[HSE06@PBE] GaAl2N3 (Cm), +3% uniaxial strain along [100], other dimensions held: calculated min. direct gap = 4.117 eV [lab value: GaAl2N3 (alloy, P63mc): band gap 4.87 eV (film, optical transmittance and reflectance)]